Calculations on Mn4P (Pm-3m) with DFT-PBE (remark: not the ground state) yield an E_f of 0.39 eV per atom. Calculations on cubic HfO2 (Fm-3m) with DFT-PBEsol (remark: doubtful: it includes the strain energy of another functional's geometry) yield an E_f of -3.60 eV per atom. Experiment gives HfO2 (monoclinic, P21/c) a formation enthalpy of -1113 kJ/mol (298 K). With DFT-PBE, we obtain for lithium tantalate (Cmcm, No. 63) a mean atomic volume of 14.5 Å3/atom. In experiments on LiTaO3 (R3c), the volume is 10.56 Å³/atom (diffraction). Calculations on PrFe6In3Al (R-3c) with DFT-PBE yield a mean atomic volume of 18.6 Å3/atom. With HSE06@PBE, we obtain for Ca₄P₂O (I4/mmm, No. 139) (+2.25% biaxial strain in the (110) plane) a theoretical VBM–CBM gap of 2.27 eV. With DFT (LDA), we obtain for copper(II) chloride (R-3m, No. 166) a DOS near EF (about ±0.2 eV) of 1.899 states/eV per atom, a mean Fermi velocity ⟨vF⟩ of 1.449 10⁵ m/s and a highest spin magnetic moment among all atomic sites of 0.000 μB. As measured, CuCl2 (C2/m) has an ordered moment of 0.5 μB (for Cu, at 2 K, by neutron diffraction, on a powder). Calculations on a nanosheet of GaInSSe (-1% biaxial strain in its plane) with DFT-r2SCAN (remark: doubtful) yield an ionisation energy of 5.96 eV. Calculations on cubic cobalt hexafluorozirconate (+2% biaxial strain in the (110) plane) with DFT-PBEsol yield a magnetic moment per atom of 0.38 μB/atom. With GW (G0W0 from LDA), we obtain for tin dioxide (P4₂/nmc, No. 137) a theoretical Eg^dir of 2.503 eV. Experimentally, SnO2 (P42/mnm) has a band gap of 3.6 eV (300 K, optical). Calculations on NiFeO₂ (C2/m, No. 12) with DFT (LDA) yield a magnetic moment per atom of 0.00 μB/atom. Calculations on a nanosheet of GaIn₂Sb₃Te₉ with GLLB-SC yield a CBM effective mass of 0.25 m0. With PET-OMat-S (machine-learned potential), we obtain for Zn₂CdCaO₄ (Amm2, No. 38) a lowest optical phonon frequency at Γ (imaginary shown as negative) of 50.44 cm⁻¹. Calculations on LiMo3Se6 (P-3m1) with DFT (LDA) (remark: doubtful: it includes the strain energy of another functional's geometry) yield an E_f of -0.55 eV per atom. With DFT-PBE, we obtain for manganese aluminum boride MAB phase (Cmmm, No. 65) (+0.5% uniaxial strain along [100]) a theoretical VBM–CBM gap of 0.00 eV. In the lab, unstrained Mn2AlB2 (Cmmm) shows a band gap of 0 eV (metallic, no gap). Calculations on rorisite (CaFCl) (P4/nmm) with GW (G0W0 from PBEsol) yield a theoretical VBM–CBM gap of 8.91 eV. Calculations on Ga₄In₃Sb₇ (R3m, No. 160) with TPSS yield a theoretical VBM–CBM gap of 0.00 eV.